Calculated properties

formula & symmetry & case & observed & theory & volume [Å³ per atom] \\
\hline
orthorhombic HfTi$_{4}$N$_{5}$ & #71 & - & - & MACE-MPA-0 (machine-learned potential) & 10.1 \\
ThCr2Si2-type BaNi$_{2}$As$_{2}$ & - & [110] axis strained uniaxially by -2.4% & - & MACE-MPA-0 (machine-learned potential) & 20.1 \\
L21 MnFe$_{2}$Si & - & - & volume 10.92 Å³/atom (diffraction) & SevenNet-l3i5 (machine-learned potential) & 10.9 \\
monoclinic SnGe$_{2}$N$_{4}$ & #6 & [100] axis strained uniaxially by -1.5% & - & MACE-MPA-0 (machine-learned potential) & 14.0 \\
tetragonal PbCl$_{2}$ & #136 & - & PbCl2 (Pnma): volume 25.91 Å³/atom (diffraction) & GGA-PBE & 34.5 \\
BiRuO3 & R3c & +0.5% biaxial strain in the (0001) plane & - & MACE-MPA-0 (machine-learned potential) & 12.8 \\
tetragonal Rb$_{2}$PdCl$_{4}$ & #123 & - & - & GGA-PBE & 34.4 \\
wurtzite GaAs & P63mc & - & GaAs (F-43m): volume 22.59 Å³/atom (diffraction) & DFT-LDA & 22.0 \\
orthorhombic IrMoO$_{5}$ & #38 & (001)-plane biaxial strain: +0.8% & - & GGA-PBE & 13.4 \\
WMoO6 & P4/mmm & - & - & vdW-DF2 & 14.6 \\
ScGaAlN3 & I4mm & -3% uniaxial strain along [110] & - & GGA-PBE & 9.9 \\
SrCaTi2O6 & I-42m & -2.4% biaxial strain in the (001) plane & - & r²SCAN & 11.2 \\
monoclinic HfNb$_{2}$TiSi$_{8}$ & #8 & - & - & GGA-PBEsol & 14.8 \\
VI2 & P-3m1 & - & - & DFT-LDA & 29.9 \\
beta-BiI & C2/m & - & volume 39.78 Å³/atom (diffraction) & r2SCAN+D3(BJ) & 40.9 \\
WMo7Ir5Pt3 & Pm & -1% uniaxial strain along [001] & - & GGA-PBEsol & 14.6 \\
trigonal Hf$_{2}$Zr$_{4}$CB$_{5}$ & #156 & - & - & SevenNet-0 (machine-learned potential) & 14.2 \\
orthorhombic TiRh$_{2}$CuAl$_{8}$ & #65 & [001] axis strained uniaxially by +3% & - & PET-OMAD-S (machine-learned potential) & 17.6 \\
bcc Mo & - & - & volume 15.58 Å³/atom (diffraction) & WC & 15.5 \\
cubic HfMn & #221 & - & - & GGA-PBEsol & 15.4 \\
W3Cu & P2/m & - & - & EAM (force field) & 15.4 \\
4H-SiC & #186 & - & SiC (R3m): volume 10.36 Å³/atom (diffraction) & RPBE+D3 & 10.4 \\
trigonal SnMoS$_{2}$Se$_{2}$ & #156 & - & - & rVV10 & 22.3 \\
HfTiOs2As2 & Amm2 & - & - & DFT-LDA & 15.3 \\
monoclinic HfZrN$_{2}$ & #12 & C2/m site ordering & - & GGA-PBEsol & 11.6 \\
trigonal Sn$_{2}$S$_{3}$Se & #156 & under 4 GPa pressure & - & r2SCAN+D3(BJ) & 21.5 \\
1T-SnSe$_{2}$ & #164 & - & volume 25.74 Å³/atom (diffraction) & r2SCAN+rVV10 & 26.4 \\
monoclinic GaAl$_{5}$P$_{2}$Sb$_{4}$ & #8 & [010] axis strained uniaxially by +1.5% & - & GGA-PBEsol & 26.2 \\
WFeCo2P2 & Pmc21 & -1.5% biaxial strain in the (001) plane & - & GGA-PBE & 11.5 \\
TaZr2NbO8 & P-4m2 & at 5 GPa & - & GGA-PBEsol & 10.4 \\
HfTi2N3 & I4/mmm & +2.25% biaxial strain in the (001) plane & - & GGA-PBE & 10.8 \\
CaPbTe2 & P4/mmm & - & - & optB88-vdW & 34.5 \\